First-principles data

BaMgS2O8 (R-3), -1.2% biaxial strain in the (10-10) plane | DFT-r2SCAN | static permittivity 7.2
delta-gallia, at p = 6 GPa | DFT-r2SCAN | static permittivity 11.5 [lab value: Ga2O3 (β, C2/m) at ambient pressure: static permittivity 10.2 (297 K, at 5 to 500 kHz)]
monoclinic La₃LuN₂Se₂F₂ (Cm) | DFT-r2SCAN | static permittivity 17.7
ScNaSSe (R3m) | DFT-PBEsol | static permittivity 13.8
rhombohedral MgZn₃STe₃ (R3m), at the lattice parameters of CdZn₃STe₃ | r2SCAN+D3(BJ)-ATM | static permittivity 9.7
Cd2GeO4 (I-42m) | DFT-r2SCAN | static permittivity 7.9
tetragonal MgCd₄Te₅ (I4̄m2) | DFT-PBEsol (remark: doubtful) | static permittivity 11.1
Sc2Se2O6ClF (Pm) | DFT-r2SCAN | static permittivity 8.5
rhombohedral Ba₄As₂HBr (R3̄m), +3% (0001) biaxial strain, out-of-plane dimension fixed | DFT-r2SCAN | static permittivity 28.3
K2BaTa2O7 (I4/mmm), on the lattice of K2SrTa2O7 | DFT-PBEsol | static permittivity 32.3
RbCaH2F (P4/mmm), -0.8% uniaxial strain along [100] | DFT-r2SCAN | static permittivity 10.3
tetragonal GaAl₄P₂As₃ (I4̄m2), uniaxial strain ∥ [110]: +0.75% | DFT-PBEsol | static permittivity 11.6
tetragonal In₂S₂Se (I4₁md) | r2SCAN+D3(BJ) | static permittivity 7.6
orthorhombic cadmium diphosphide, uniaxial strain ∥ [010]: -1% | DFT-PBEsol | static permittivity 11.6
tetragonal Zr₂SiGeO₈ (I4̄m2), +2% (110) biaxial strain, out-of-plane dimension fixed | DFT-r2SCAN | static permittivity 16.0
orthorhombic Mg₂SiTe₂Se₂ (Fmm2) | DFT-r2SCAN | static permittivity 7.6
ilmenite-type zinc metastannate | r2SCAN+D3(BJ)-ATM | static permittivity 13.5
Mg2HgZnTe4 (Pmm2), +1.6% biaxial strain in the (100) plane | r2SCAN+D3(BJ) (remark: doubtful) | static permittivity 11.0
rhombohedral CsScSe₂ (R3̄m) | DFT-PBEsol | static permittivity 15.9
rhombohedral Sc₄Ga₃N₇ (R3̄m) | DFT-PBEsol (remark: doubtful) | static permittivity 79.4
tetragonal SrLa₂Te₂F₄ (I4/mmm), at the lattice parameters of SrLa₂Se₂F₄ | DFT-r2SCAN (remark: doubtful) | static permittivity 12.1
α-quartz GeO2 (P3121) | DFT-r2SCAN | static permittivity 5.9 [lab value: GeO2 (P42/mnm): static permittivity 14.5 (single crystal, in the basal plane, infrared reflectance)]
cubic Sr₂SiGeO₆ (Fm3̄m) | DFT-r2SCAN | static permittivity 19.5
tetragonal Na₂LiNbS₄ (P4̄2m) | DFT-r2SCAN | static permittivity 3.4
spinel zinc gallate, uniaxial strain ∥ [111]: -1.5% | r2SCAN+D3(BJ)-ATM | static permittivity 10.2 [lab value: unstrained ZnGa2O4 (Fd-3m): static permittivity 10.5 (microwave Hakki-Coleman resonator)]
Rb4Br3I (Cmmm) | DFT-r2SCAN | static permittivity 5.0
rhombohedral SrMgC₂O₆ (R3̄) | DFT-PBEsol | static permittivity 9.2
trigonal SrGeSO₆ (P312) | DFT-PBEsol | static permittivity 10.6
ZnS (P63mc) | DFT-r2SCAN | static permittivity 8.5 [lab value: ZnS (phase not stated): static permittivity 8.3 (300 K)]
trigonal K₄SeSO₆ (P3m1), -2% biaxial strain parallel to (0001) | DFT-r2SCAN | static permittivity 7.4
monoclinic Y₃AgO₆ (P2/m) | DFT-PBEsol (remark: doubtful) | static permittivity 19.5
Rb3SO4F (P-43m) | DFT-PBEsol | static permittivity 5.9